compound & space group & system & theory & volume per atom [Å3/atom] & observed \\
\hline
Al3Ag & P4/mmm & - & PBEsol & 16.3 & - \\
layered LiRhO$_{2}$ & R-3m & - & PET-MAD-S 1.6 (machine-learned potential) & 9.3 & - \\
ordered AlP$_{0.5}$Sb$_{0.5}$ & P3m1 & at 2 GPa & PET-MAD-S 1.6 (machine-learned potential) & 24.1 & - \\
Pt-Ga compound Pt$_{2}$Ga$_{3}$ & P-3m1 & -0.75% biaxial strain in the (0001) plane & PBEsol & 16.2 & unstrained Pt2Ga3 (P-3m1): volume = 15.95 Å³/atom (diffraction) \\
GaBNP & P3m1 & -3% biaxial strain in the (0001) plane & CHGNet 0.3.0 (machine-learned potential) & 12.0 & - \\
Y2C & R-3m & at 4.5 GPa & PBE & 21.6 & Y2C (R-3m) at ambient pressure: volume = 22.71 Å³/atom (diffraction) \\
Pt-Ga compound Pt$_{3}$Ga & I4/mcm & - & PET-OMAD-S (machine-learned potential) & 14.7 & Pt3Ga (P4/mbm): volume = 14.76 Å³/atom (diffraction) \\
calcium magnesium arsenide CaMg$_{2}$As$_{2}$ & P-3m1 & at 3 GPa & PBEsol & 21.8 & CaMg2As2 (P-3m1) at ambient pressure: volume = 23.26 Å³/atom (diffraction) \\
rocksalt lithium iodide & - & -2% uniaxial strain along [001] & PBEsol & 25.4 & unstrained LiI (Fm-3m): volume = 27.00 Å³/atom (diffraction) \\
fcc iridium & - & +1.5% biaxial strain in the (001) plane & PBE & 14.7 & unstrained Ir (Fm-3m): volume = 14.15 Å³/atom (diffraction) \\
Ti$_{2}$CS & P6$_{3}$/mmc & -2% biaxial strain in the (0001) plane & PBEsol & 11.7 & unstrained Ti2CS (P63/mmc): volume = 12.49 Å³/atom (diffraction) \\
indium gallium aluminum phosphide InGaAlP$_{3}$ & P3m1 & +0.8% uniaxial strain along [0001] & LDA & 21.6 & - \\